DFT results

1. K₅AuO₂I₂ (space group Pbam, no. 55), at p = 1 GPa: PET-OMat-S+D3(BJ) (machine-learned potential) volume 26.6 Å³ per atom [lab value: K5AuO2I2 (Pbam) at ambient pressure: volume 27.84 Å³/atom (diffraction)]
2. Ir₅Ni₃Ge₄ (space group Pmm2, no. 25): DFT-PBEsol volume 13.4 Å³ per atom
3. ordered GaSb₀.₅As₀.₅ (space group P4̄m2, no. 115), (100) plane strained biaxially by -1.5%: MACE-MPA-0 (machine-learned potential) volume 26.2 Å³ per atom
4. ordered CdS₀.₅Se₀.₅ (space group P3m1, no. 156): DFT-PBEsol volume 26.5 Å³ per atom
5. Zr₂NbN₃ (space group I4/mmm, no. 139), uniaxial strain ∥ [001]: +0.5%: DFT-PBE volume 11.7 Å³ per atom
6. V₃O₄ (space group Fd3̄m, no. 227), (001) plane strained biaxially by -2.4%: DFT-PBEsol volume 10.4 Å³ per atom
7. Co2Al5 (space group P63/mmc), +0.8% biaxial strain in the (0001) plane: MEAM (force field) volume 14.3 Å³ per atom [lab value: unstrained Co2Al5 (P63/mmc): volume 13.67 Å³/atom (diffraction)]
8. Pb₂SiSe₄ (space group P2₁/c, no. 14), (001) plane strained biaxially by -0.75%: DFT-PBEsol volume 27.7 Å³ per atom [lab value: unstrained Pb2SiSe4 (P21/c): volume 27.97 Å³/atom (diffraction)]
9. Ag₃PS₄ (space group Pmn2₁, no. 31): DFT (r2SCAN) volume 21.5 Å³ per atom [lab value: volume 21.32 Å³/atom (diffraction)]
10. Na₂MoO₄ (space group Fd3̄m, no. 227): DFT-PBE volume 14.0 Å³ per atom [lab value: volume 13.50 Å³/atom (298 K, diffraction)]
11. MnCoPd₃Ni₃ (space group P4̄m2, no. 115), (001) plane strained biaxially by +0.5%: DFT-PBEsol volume 12.4 Å³ per atom
12. HfSSe (space group Cm, no. 8): PET-OMat-S (machine-learned potential) volume 24.7 Å³ per atom
13. HfZr₂TiO₈ (space group P2, no. 3): PET-OMAD-S (machine-learned potential) volume 13.4 Å³ per atom
14. In3As2Sb (space group Pm): DFT (r2SCAN) volume 30.7 Å³ per atom
15. Fe2Co2PtNi3 (space group P4mm), -1% uniaxial strain along [001]: MACE-MPA-0 (machine-learned potential) volume 11.9 Å³ per atom
16. Si7C4Ge3 (space group R3m), -0.75% biaxial strain in the (0001) plane: DFT-PBE volume 14.0 Å³ per atom